Simulation summary

1. Sr2SnSe3 in P-3m1: r2SCAN meta-GGA volume 30.0 Å^3/atom
2. dicopper antimonide (Cu2Sb) in P4/nmm: optB88-vdW volume 16.8 Å^3/atom; vs experiment: volume 16.28 Å³/atom (diffraction)
3. Ti3CO8 in P1: HSE06 hybrid DFT volume 19.2 Å^3/atom
4. lanthanum orthovanadate (LaVO4) in I41/a, input structure in space group C2/c: DFT-LDA volume 12.8 Å^3/atom; vs experiment: LaVO4 (P21/c): volume 13.90 Å³/atom (293 K, diffraction)
5. magnesium metastannate (MgSnO3) in P21/m, biaxial ε_∥ = -1.5%, (001) plane: r2SCAN+D3(BJ) volume 13.3 Å^3/atom
6. HfSe in P4/nmm: HSE06+D3(BJ) volume 18.6 Å^3/atom
7. HfTi3Si2C6 in P3m1: PET-MAD-S 1.6+D3(BJ) (machine-learned potential) volume 12.4 Å^3/atom
8. TiNb2TaC4 in Pmm2: DFT (PBEsol) volume 10.7 Å^3/atom
9. Mg2RuInGa2 in C2/m: HISS volume 17.8 Å^3/atom
10. Al2In3P4Sb in R3m: r2SCAN+SOC volume 25.2 Å^3/atom
11. SrPdAuAg in I-4m2: PET-MAD-S 1.6 (machine-learned potential) volume 20.6 Å^3/atom
12. Rb4Au4Se2TeS in Imm2, at 4 GPa: MACE-MPA-0 (machine-learned potential) volume 29.1 Å^3/atom
13. K2TlInCl8 in I-4, pressure: 3 GPa: DFT-LDA volume 24.6 Å^3/atom
14. zirconium triselenide (ZrSe3) in P21/m, under uniaxial strain of -2% in the [010] direction: rVV10 volume 24.5 Å^3/atom; vs experiment: unstrained ZrSe3 (P21/m): volume 23.89 Å³/atom (diffraction)
15. Sn3Hg2PbS6 in P-31m: vdW-DF3-opt2 volume 24.0 Å^3/atom
16. TiCu2Ga in Fm-3m: HSE06 hybrid DFT volume 13.4 Å^3/atom
17. YSc4GaN6 in P-3m1: r2SCAN meta-GGA volume 11.6 Å^3/atom
18. Sc3SbBi2 in P-3m1: r2SCAN meta-GGA volume 26.6 Å^3/atom
19. HfWPt4 in Pmmm: r2SCAN meta-GGA volume 15.9 Å^3/atom
20. Ag2NiSi in P63/mmc: r2SCAN+rVV10 volume 15.0 Å^3/atom
21. Zr3NbN4 in I4/mmm: DFT (PBEsol) volume 11.5 Å^3/atom
22. Au4Ag2ZnCd in I4/mmm: TM volume 16.9 Å^3/atom
23. Na2LiN9 in C2/m: DFT (PBEsol) volume 13.3 Å^3/atom
24. LuCuS2 in P3m1: HSE06 hybrid DFT volume 19.9 Å^3/atom; vs experiment: LuCuS2 (Pnma): volume 20.06 Å³/atom (diffraction)